crystal, symmetry, case, method, remark, result, measured
hexagonal AgCFO3Sr, "P-6m2, #187", -, HSE06, -, computed min. direct gap 3.524 eV, -
rhombohedral AlBaCaCu, "R3m, #160", constrained to the BaCaCuGa lattice, LDA, -, density of electronic states g(E) within roughly 0.2 eV on either side of the Fermi level 0.879 states/eV per atom; average Fermi velocity 3.021 10⁵ m/s, -
Ti2VPt, P4/mmm, on the lattice of Hf2VPt, PBEsol, -, (ρλ)_ab 7.304 10⁻¹⁶ Ω m²; product of resistivity and electron mean free path along the c direction 13.46 10⁻¹⁶ Ω m², -
monoclinic TaV5, "C2/m, #12", -, r2SCAN, -, unit-cell edge length a 7.430 Å; unit-cell edge length b 4.287 Å; c-axis length 5.313 Å; crystal density 8.548 g/cc; mean nearest-neighbour distance 2.585 Å; average nearest-neighbor distance around Ta (CN = 8) 2.656 Å, -
orthorhombic Cs2MgSe6Y2Zn, "Amm2, #38", -, r2SCAN0, -, computed electronic band gap 4.27 eV, -
In2S3, R-3c, +1.5% shear strain between [0001] and [1-100], PET-OMAD-S (machine-learned potential), without LO-TO splitting, top zone-centre optical mode 337 cm^-1, "unstrained In2S3 (beta, I41/amd): highest zone-centre phonon 368 cm⁻¹ (300 K, Raman)"
orthorhombic BaCaHf2O6, "Imm2, #44", constrained to the SrCaHf2O6 lattice, r2SCAN+D3(BJ)-ATM, -, average ε_∞ 4.241; orientationally averaged refractive index in the long-wavelength limit 2.059, -
orthorhombic ordered TlI0.5Cl0.5, "Amm2, #38", +0.5% biaxial strain parallel to (001), RS-DDH, -, computed electronic band gap 2.60 eV, -
hexagonal Ge2Hf3SiW3, "P-62m, #189", constrained to the Ti3W3Ge2Si lattice, HSE06, without LO-TO splitting, top zone-centre optical mode 486 cm^-1, -
K2MgGeO4, I-4, -, BEEF-vdW, -, ΔH_f -2.10 eV atom⁻¹, -
orthorhombic BaCu3O5Sr, "Amm2, #38", -2% biaxial strain parallel to (001), r2SCAN, without LO-TO splitting, top zone-centre optical mode 578 cm^-1, -
zinc-blende SZn, "F-43m, #216", "biaxially strained by +1.6% in the (110) plane, cell otherwise fixed", DD-RSH-CAM, -, computed electronic band gap 3.82 eV, "unstrained SZn (β, F-43m): band gap 3.66 eV"
monoclinic CdPbSTe, "Cm, #8", constrained to the PbGeSTe lattice, HSE06, "doubtful: the k-points may have missed a band edge, or a crossing of bands", computed electronic band gap 0.47 eV, -
tetragonal ordered GeS0.75Se0.25, "P4/mmm, #123", -, r2SCAN, -, crystal density 4.774 g/cc; mean nearest-neighbour distance 2.689 Å; unit-cell edge length a 3.857 Å; c-axis length 10.88 Å; average distance from the Ge site to its 6 nearest neighbors 2.726 Å, -
PtRh2, I4/mmm, -, PBEsol, -, (ρλ)_avg over directions 3.548 10⁻¹⁶ Ω m²; (ρλ)_ab 3.341 10⁻¹⁶ Ω m²; product of resistivity and electron mean free path along the c direction 4.051 10⁻¹⁶ Ω m²; Poisson's ratio ν_H in the Hill approximation 0.289; longitudinal wave speed c_L in a polycrystal 5.535 km/s; aggregate shear-wave velocity V_S 3.015 km/s, -
tetragonal GaMnNb, "I4mm, #107", -, r2SCAN, doubtful: it relaxed to a cell whose proportions differ from the given one's by over 8%, average volume per atom 15.4 Å^3/atom, -
tetragonal MnPt8, "I4/mmm, #139", -, LDA, doubtful: it includes the strain energy of another functional's geometry, ΔH_f -0.09 eV atom⁻¹, -
CsPbBr3, I4/mcm, -, HISS, -, computed min. direct gap 2.680 eV, -
tetragonal BaHLiSe, "P4/nmm, #129", -, PBEsol, -, directionally averaged hole effective mass (harmonic mean) 0.473 mₑ, -
hexagonal AuO2Sc, "P6_3/mmc, #194", -, PBEsol, -, ΔH_f -2.26 eV atom⁻¹, -
cubic IORb3, "Pm-3m, #221", -, LDA, -, electron band mass 0.25 mₑ, -
cubic Au3HfS4, "P-43m, #215", -, mBEEF, -, average volume per atom 26.1 Å^3/atom, -
rhombohedral ordered Zn0.8Hg0.2Te, "R3m, #160", constrained to the Cd4HgTe5 lattice, r2SCAN, -, wavenumber of the lowest-lying optical phonon at the Brillouin zone centre (negative if imaginary) 22.79 cm^-1, -
trigonal ordered Sn0.5Ge0.5, "P3m1, #156", external pressure of 1.5 GPa, LDA, -, wavenumber of the lowest-lying optical phonon at the Brillouin zone centre (negative if imaginary) 37.19 cm^-1, -